First-principles data

r2SCAN+rVV10 predicts that LaWO₅ (P2₁/c) has a calculated Eg of 2.80 eV.
HSE06, on r2SCAN+rVV10's cells predicts that Cs₂ErInBr₆ (I4/m) (remark: 4f levels left out) has a HSE06 gap pressure coefficient ∂Eg/∂p of -250.0 meV per GPa and a dE_g/d(ln V) (HSE06) of 4.66 eV.
r2SCAN+rVV10 gives RbPbCl3 (R3m) a crystal density of 2.70 g/cc and a cohesive energy of the solid of 3.19 eV/atom.
r2SCAN+rVV10 gives Na15Sn4ReO18F2 (P2) a B0 of 76 GPa.
r2SCANh predicts that Mg₂VO₃ (P3̄m1) has a calculated direct gap Eg^dir of 3.34 eV, a crystal density of 4.33 g/cc and an energy relative to competing phases of -11 meV atom⁻¹.
HSE06+D3 predicts that HfMoO₅ (P2₁/c) has a calculated direct gap Eg^dir of 3.99 eV and a crystal density of 7.02 g/cc.
r2SCAN+rVV10 predicts that chalcopyrite CuAlS₂ has a B0 of 91 GPa. Experiment gives CuAlS2 (I-42d) a bulk modulus of 94 GPa (chalcopyrite).
r2SCAN gives Zn₃(PO₄)₂ (Cmce) a mean atomic volume of 11.2 Å3/atom. As measured, Zn3(PO4)2 (C2/c) has a volume of 12.80 Å³/atom (diffraction).